Computed values

Cd2 Te3 Zn1 in P1, No. 1, Zn-site vanadium (site 2 of 2), 1 in 4 / LDA (remark: doubtful: it includes the strain energy of another functional's geometry) / substitution energy: 1.79 eV
Cu4 In1 Pd1 in F-43m, No. 216, In-site Sn (Sn_In), 1 in 4 / PET-MAD-S 1.6 (machine-learned potential) / substitution energy: 0.28 eV
Mo5 Nb4 in I4/mmm, No. 139, Nb-site vanadium, 1 in 12 / r²SCAN+rVV10+SOC / density of states within about 0.4 eV of the Fermi level: 0.593 states/eV per atom
Ag1 Cd2 Ga1 Se4 in Cm, No. 8, (010) face, 8.4 Å film / HSE03 / calculated smallest direct gap: 1.868 eV [observed: bulk Ag1 Cd2 Ga1 Se4 (Pmn21): band gap 1.7 eV (293 K, optical absorption edge)]
In3 Sc12 Ti1 in P4/mmm, No. 123, neutral O in an interstitial position (O_i), 32-atom cell, from the pure elements / HSE06 (remark: doubtful: it includes the strain energy of another functional's geometry) / formation energy: -6.34 eV
Bi3 Ca2 In2 in C2/m, No. 12 / PBEsol / density of states within about 0.2 eV of the Fermi level: 0.312 states/eV per atom
Cu1 P1 S1 in Pnma, No. 62, P-site C (C_P), 1 in 8 / PBEsol / density of states within about 0.4 eV of the Fermi level: 0.214 states/eV per atom
La1 N1 Ni1 Si1 in P4/nmm, No. 129 / vdW-DF2 / density of states within about 0.4 eV of the Fermi level: 0.458 states/eV per atom
Ge2Mg2Se3Te in Cm / HSE06 / median energy of the optical transitions: 3.658 eV
Co4 Ti3 V1 in P4/mmm, No. 123, (110) face, 6.2 Å film / r²SCAN (remark: doubtful) / surface energy: 2.41 J/m²
ferroelectric lithium tantalate in R3c, No. 161, Ta-site Co (Co_Ta), 1 in 8 / r²SCAN / net spin moment of the cell: 4 μB / largest spin moment on one atom: 2.543 μB
Ba2 Pt3 in C2/c, No. 15, neutral Pt monovacancy (V_Pt) (site 1 of 2), 30-atom cell, Ba-rich / PET-OMAD-S (machine-learned potential) / formation energy: 0.49 eV
I6 Pb1 Th1 in P-31c, No. 163, I-site Se (Se_I), 1 in 24 / PBEsol / calculated widest gap near the Fermi level: 1.609 eV / calculated gap between filled and empty levels: 0.380 eV
Au1 Zn1 Zr2 in P4/mmm, No. 123, neutral Au-on-Zn antisite defect (Au_Zn), 32-atom cell / r²SCAN+SOC / density of states within about 0.4 eV of the Fermi level: 0.939 states/eV per atom
OsRuAl4 in Pmc21 / PBEsol / volume: 13.9 Å³ per atom
K4 Sb2 Zn1 in R-3m, No. 166, (11-20) face, 8.9 Å film / HSE12 / calculated smallest direct gap: 1.028 eV
Ba5Ca in P4/mmm, neutral Ca interstitial, 24-atom cell / rev-vdW-DF2 / density of states within about 0.4 eV of the Fermi level: 1.413 states/eV per atom
Ag1 Au2 Ga1 Sc4 in R-3m, No. 166, neutral Ag monovacancy (V_Ag), 32-atom cell / TM / density of states within about 0.4 eV of the Fermi level: 0.901 states/eV per atom
Mo2 S8 Ta1 V1 in Pmm2, No. 25, neutral S monovacancy (v_S) (next to 2 Mo and 1 V), 24-atom cell / BEEF-vdW / density of states within about 0.4 eV of the Fermi level: 0.479 states/eV per atom
Bi2 S1 Sb2 Te5 in P2/m, No. 10, two-dimensional (2D) nanosheet, 1 layer / rVV10 / ionization potential: 5.36 eV
Bi1 Ga1 Sn1 in I4mm, No. 107 / PET-OMat-S (machine-learned potential) / elastic constant C44: 1.84 GPa / Poisson's ratio (Hill average): 0.459 / longitudinal speed of sound in a polycrystal: 2.488 km/s / transverse speed of sound in a polycrystal: 0.682 km/s / elastic Debye temperature: 77.57 K
Ba3SiCl2 in Immm, S substituting for Cl, 1 in 10 / PET-MAD-S 1.6 (machine-learned potential) / substitution energy: 0.03 eV
Ag1 Cu1 O4 Sr2 in P4/mmm, No. 123 / r²SCAN / volume: 14.0 Å³ per atom
Al2 Fe8 Si1 in C2/m, No. 12, (001) face, 15.8 Å film / r²SCAN / density of states within about 0.2 eV of the Fermi level: 0.685 states/eV per atom / spin polarisation near the Fermi level: -38.73 % / largest spin moment on one atom: 2.858 μB